Computed values

r2SCAN+D3(BJ) predicts that 2H-WSe2 [P63/mmc] has a static dielectric constant of 12.0. As measured, it has a static permittivity of 9 (along c). PBEsol gives AgPb [P4/nmm] (2 + 2 superlattice) a resistivity times mean free path, ρλ (mean over directions) of 10.09 10⁻¹⁶ Ω m², a resistivity times mean free path, ρλ (in the basal plane) of 9.400 10⁻¹⁶ Ω m², a resistivity times mean free path, ρλ (along c) of 11.84 10⁻¹⁶ Ω m², a Poisson's ratio (Hill average) of 0.395, a longitudinal speed of sound in a polycrystal of 2.616 km/s and a transverse speed of sound in a polycrystal of 1.092 km/s. PET-OMat-S (machine-learned potential) gives PdNiTe2Se2 [P2/m] (1 + 1 superlattice) a formation energy of -0.28 eV/atom. PBEsol predicts that face-centered cubic Pt has a volume of 15.0 Å³/atom. When Pt (Fm-3m) is measured, the volume is 15.08 Å³/atom (diffraction). PBEsol+SOC predicts that ordered Mo0.5W0.5GeSi [Cmmm] (1:1 superlattice) has a density of states within about 0.4 eV of the Fermi level of 0.197 states/eV per atom. PBEsol predicts that ZrSnS3Te [P1] (1:1 superlattice) has a mean electron effective mass of 0.97 m_e. r2SCAN predicts that L10 NiPd [P4/mmm] (1 + 1 superlattice) has a computed band gap of 0.00 eV. r2SCAN predicts that Zr2TaTiSi4 (zirconium tantalum titanium silicide) [Pm] (1:1 superlattice) has a density of states within about 0.4 eV of the Fermi level of 0.376 states/eV per atom.